DFT results

HSE06 predicts that CaSiN2 (I-42d) has an a-axis length of 5.219 Å, a length of lattice vector c of 7.034 Å, a theoretical density of 3.334 g/cm^3, an average nearest-neighbour interatomic distance of 1.918 Å and a minimum interatomic distance of 1.749 Å.
r²SCAN predicts that La6Cu3Zn10In2Ga9 (P2) (pair in the far arrangement) (remark: doubtful: the average over energy may be far from the value at the Fermi level itself, and can even change the other way) has an electronic density of states near the Fermi level (within about 0.4 eV) of 0.370 states/eV per atom.
HSE06 predicts that Ir2NiO6 (001) (P4_2/mnm) (18.5 Å thick film) has an electronic density of states near the Fermi level (within about 0.2 eV) of 0.069 states/eV per atom, a spin polarization ratio near the Fermi energy of -31.28 % and a largest atomic spin magnetic moment of 1.686 μB.
HSEsol predicts that a (11-20) film of Rb3HCl2 (about 9 Å thick ({110} on the underlying cubic axes), with K for the outermost Rb) has an IP of 4.50 eV.
r²SCAN gives Ta2V2C3 (P-1) an a-axis length of 3.067 Å, a lattice constant b of 5.207 Å, a length of lattice vector c of 5.387 Å, a theoretical density of 10.47 g/cm^3, an average nearest-neighbour interatomic distance of 2.062 Å and an average distance d_avg from V to the 4 nearest atoms of 2.031 Å.
HSE06+D3 predicts that a sheet of CuGeO3 (C2/m) (2 layers) (remark: not the ground state) has a theoretical bandgap energy of 3.51 eV. In the lab, bulk CuGeO3 (orthorhombic chain germanate, Pmma) shows a band gap of 3.5 eV (optical absorption).
HSE06 predicts that a Mo_{Nb} center in Nb8Fe2PdSb4 (C2) (sublattice concentration 1/16) (remark: doubtful: the cell isn't fully relaxed) has an electronic density of states near the Fermi level (within about 0.4 eV) of 0.412 states/eV per atom.
SOGGA11 gives Y8SbTe4Se3 (R-3m) an electronic density of states near the Fermi level (within about 0.4 eV) of 0.454 states/eV per atom.